DFT (PBEsol) run on orthorhombic Hf-Ir-Al compound HfIrAl2 (#63) finished: Debye temperature from elastic constants = 325.9 K
PET-OMAD-S (machine-learned potential) run on tetragonal tantalum tungsten molybdenum silicide TaWMoSi6 (#107), neutral Si monovacancy (next to 4 Mo, 5 Si and 1 W), 36-atom host supercell, chemical potentials taken from the elemental phases finished: formation enthalpy = 2.63 eV
DFT (PBEsol) run on monoclinic Ga3PAs2 (#6) finished: cell volume per atom = 21.8 Å^3/atom
HSE06 hybrid DFT run on rhombohedral Ga3In4P6As (#160), B replacing Ga (site 1 of 3), 1 out of 9 (remark: doubtful: it includes the strain energy of another functional's geometry) finished: ΔE_sub = 2.24 eV
WC run on Hf2Pt9Sb (P4/mmm), neutral Pt vacancy (site 2 of 4), 24-atom cell finished: N(E) within ~0.4 eV of EF = 0.427 states/eV per atom
WC run on orthorhombic TlAg2AsS4 (#23), (100) face, slab thickness = 10.0 Å (remark: doubtful: it includes the strain energy of another functional's geometry) finished: specific surface energy = 0.23 J/m²
DFT (PBEsol) run on tetragonal strontium manganese tin oxide Sr3MnSnO7 (#107) (remark: not the ground state) finished: cell volume per atom = 13.1 Å^3/atom
r2SCAN meta-GGA run on tetragonal La-Au-Cu compound La2AuCu2 (#127), Zn replacing Cu, 1 out of 12 finished: N(E) within ~0.4 eV of EF = 0.759 states/eV per atom
MS1 run on RuPtNi2Si8 (P-1), neutral Ni vacancy, 36-atom cell, from the pure elements (remark: doubtful: it includes the strain energy of another functional's geometry) finished: formation enthalpy = 2.46 eV
HSE06 hybrid DFT run on monoclinic silver rhodium fluoride AgRhF5 (#15) finished: N(E) within ~0.4 eV of EF = 0.106 states/eV per atom, near-EF spin polarization = -95.40 %, largest local magnetic moment (spin contribution) = 0.574 Bohr magnetons
r2SCAN meta-GGA run on monoclinic scandium gallium nitride Sc6GaN7 (#12), S replacing N (site 4 of 4), 1 out of 21 finished: cell length a = 10.53 angstrom, unit cell dimension b = 3.185 angstrom, c-axis lattice parameter = 9.568 angstrom, doped-site bond distance d_avg, averaged over the 6 nearest neighbours = 2.425 angstrom, volume change per atom = 2.518 %
r2SCAN meta-GGA run on trigonal barium chromium oxide Ba5Cr5O14 (#164), S replacing O (2-fold site), 1 out of 14 (remark: not the ground state; doubtful) finished: calculated widest band gap in the vicinity of the Fermi level = 0.997 eV
DFT-LDA run on tetragonal AgAlSe2 (silver aluminium diselenide) (#115), Ge replacing Al, 1 out of 8 finished: calculated widest band gap in the vicinity of the Fermi level = 0.713 eV, calculated energy gap between occupied and unoccupied states = 0.000 eV; vs expt.: undoped AgAlSe2 (chalcopyrite, I-42d): band gap = 2.55 eV
HSE06+D3 run on orthorhombic Ga2Te5 (digallium pentatelluride) (#36) finished: calculated band gap Eg = 1.30 eV; vs expt.: Ga2Te5 (I4/m): smallest direct gap = 1.36 eV (film, optical absorption corrected for scattering)
DFT-LDA run on trigonal Au-Ag compound Au2Ag7 (#162) finished: N(E) within ~0.4 eV of EF = 0.257 states/eV per atom
DFT (PBEsol) run on tetragonal Y-Sc-Pt compound Y3ScPt12 (#123) finished: N(E) within ~0.4 eV of EF = 0.623 states/eV per atom